LiC12, sheet by SevenNet-l3i5 (machine-learned potential) -> energy of formation -0.12 eV per atom
monoclinic C₃H₂F₆O₄S₂ (P2₁), at 1 GPa by HSE06+D3 -> mean electron mass 3.13 electron masses
rhombohedral Mn₆Te₅S (R3), +1.6% uniaxial strain along [11-20], other dimensions held by r2SCAN -> largest spin moment on one atom 4.415 μB, energy relative to the unstrained cell 1.635 meV/atom, uniaxial stress, positive in tension 1.395 GPa
triclinic C₁₄H₁₂Cl₆Si₂ (P1̄), +1% biaxial strain in the (001) plane by HSE06+D3 -> computed smallest direct gap 5.267 eV
orthorhombic Zn₂SnGeAs₄ (Fmm2) by r2SCAN -> energy relative to the I-4 order 6.207 meV/atom
rhombohedral Nb₄SO₇ (R3) by r2SCAN -> volume 11.3 Å³ per atom
C8H8N18O8 (P-1), +2% biaxial strain in the (001) plane by rVV10 -> volume 10.3 Å³ per atom [experiment: unstrained C8H8N18O8 (P-1): volume = 10.31 Å³/atom (85 K, diffraction)]
tetragonal Co₂CuAl₃ (P4/mmm) by r2SCAN -> density of states within about 0.2 eV of the Fermi level 0.372 states/eV per atom
Ca3SiO5 (I4/mcm) by MACE-MPA-0 (machine-learned potential) -> shear modulus (Hill average) 57.77 GPa, Young's modulus (Hill average) 144.2 GPa, elastic constant C11 153.4 GPa, elastic constant C12 47.53 GPa, elastic constant C13 69.03 GPa, elastic constant C33 193.5 GPa [experiment: Ca3SiO5 (phase not stated): Young's modulus = 135 GPa]
tetragonal TaMnIr₂ (P4/mmm), spins parallel by PBEsol (remark: doubtful) -> net moment 0.43 μB per atom
orthorhombic In₃AlAs₂Sb₂ (Amm2) by N12-SX -> computed band gap 0.51 eV
orthorhombic ordered Mg₀.₇₅Cd₀.₂₅F₂ (Cmmm) by PBEsol -> lattice constant a 6.685 Å, lattice constant b 6.769 Å, lattice constant c 6.350 Å, density 3.899 g/cm³, mean distance to the nearest neighbour 2.011 Å, shortest distance from Mg to its first shell of neighbours 1.972 Å
rhombohedral Rb₂KCu₃As₂ (R3̄m) by r²SCAN+D3(BJ) -> hole mass (harmonic mean over directions) 1.099 m_e
tetragonal UGeO₄ (I4₁/amd) by r2SCAN -> computed band gap 0.52 eV
tetragonal Ni₉AuBi₂ (P4/mmm) by PBEsol -> energy of formation 0.10 eV per atom
rhombohedral Mg₂CdHg₄Te₇ (R3m) by PBEsol -> volume 34.2 Å³ per atom
monoclinic Al₂SSe₂ (Cc), -0.5% uniaxial strain along [001] by MACE-MPA-0 (machine-learned potential) -> volume 24.7 Å³ per atom
orthorhombic Fe₄PtNi (Cmmm), +1.6% biaxial strain in the (001) plane by r2SCAN -> net moment 2.05 μB per atom
monoclinic Zn₂PbAs₃ (Cm) by r2SCAN -> computed band gap 0.00 eV
tetragonal BaZnPb₆ (P4/mmm), on the lattice of BaZnIn6 by r2SCAN (remark: doubtful) -> density of states within about 0.2 eV of the Fermi level 0.388 states/eV per atom
monoclinic AuInSn (C2/m) by PET-OMat-S (machine-learned potential) -> volume 25.7 Å³ per atom
CuZrF6 (P-31c) by r2SCAN -> volume 13.3 Å³ per atom
C40 TiSi2 (P6222), +2% biaxial strain in the (10-10) plane, other dimensions held by MS-B86bl -> density of states within about 0.2 eV of the Fermi level 0.396 states/eV per atom
Hf2Ti2Al3 (P6/mmm), -1.5% uniaxial strain along [1-100] by PBEsol -> density of states within about 0.2 eV of the Fermi level 0.523 states/eV per atom, energy relative to the unstrained cell 2.967 meV/atom, uniaxial stress, positive in tension -3.471 GPa